DFT results

When alpha-PtO2 (P6_3mc) ([1-100] axis strained by -3%, remaining dimensions unchanged) is calculated with PBE+D3(BJ), the average nearest-neighbor distance ⟨d_NN⟩ is 2.027 Å, the shortest Pt–X distance (X in the first shell) is 2.026 Å and the distance from platinum to the furthest atom in its first coordination sphere is 2.039 Å.
We ran PBE+U on CuCrSO5 (C2/m) and found that its magnetic moment is 0.4 Bohr magnetons per atom.
We ran SevenNet-0 (machine-learned potential) on BaLaTi2O6 (Fm-3m) and found that its incompressibility is 159 GPa.
We ran DFT-r2SCAN on Co2MnMoO8 (C2/m) and found that its maximum local spin moment is 2.950 Bohr magnetons.
We ran DFT-PBEsol on RuCrCN (P6_3mc) and found that its density of states N(E) averaged over approximately E_F ± 0.2 eV is 0.670 states/eV per atom.
When HfTiS4 (I4_1/amd) is calculated with WC (remark: doubtful: it includes the strain energy of another functional's geometry), the E_form is -1.2 eV atom⁻¹.
When NbCrSe2 (P-6m2) is calculated with DFT-r2SCAN (remark: not the ground state), the magnetic moment is 1.1 Bohr magnetons per atom.
We ran DFT (LDA) on ReSSe (R3m) and found that its elastic constant C13 is 40.69 GPa, its elastic constant C33 is 61.15 GPa, its elastic constant C44 is 19.42 GPa and its isotropic Poisson ratio (VRH) is 0.258.
In experiments on AgCl (Fm-3m), the electronic permittivity is 3.97 (low temperature) and the refractive index is 2. We ran r2SCAN+D4 on chlorargyrite (AgCl) and found that its mean electronic dielectric constant ε_∞ is 4.573, its n_∞ (orientational average) is 2.139 and its optical anisotropy Δn (n_e − n_o) is 0.000.
We ran vdW-DF on Ir5Sn7 (I4mm) and found that its E_form is -0.1 eV atom⁻¹.
When H2CdGeO4 (Pm) (under biaxial strain of -3% in the (001) plane) is calculated with HSE06@PBE, the calculated minimum vertical band gap is 3.300 eV.
Experiment gives unstrained MnBi2Te4 (R-3m) an ordered moment of 4.04 μB (for Mn, 10 K, neutron powder diffraction). When MnBi2Te4 (R-3m) (-1.5% uniaxial strain along [11-20]) is calculated with PBE+D3(BJ), the maximum local spin moment is 4.162 Bohr magnetons, the strain energy per atom is 1.141 meV atom⁻¹ and the uniaxial normal stress (compression negative) is -0.781 GPa.
We ran DFT (LDA) on AlInO3 (R3c) and found that its m_e* is 0.28 m_0.
When Ba6ZrSnO2 (P4/mmm) (under uniaxial strain of +2% in the [001] direction) is calculated with DFT (LDA), the density of states N(E) averaged over approximately E_F ± 0.2 eV is 1.161 states/eV per atom, the strain energy per atom is 1.680 meV atom⁻¹ and the uniaxial normal stress (compression negative) is 0.986 GPa.
When V2CP (P4/mmm) is calculated with PET-MAD-S 1.6 (machine-learned potential) (remark: without LO-TO splitting), the maximum zone-center phonon frequency (no LO-TO splitting) is 504 cm⁻¹.
We ran DFT-PBE on K4TiSe4 (P-43m) and found that its harmonic mean of the directional hole effective masses is 3.100 m_0.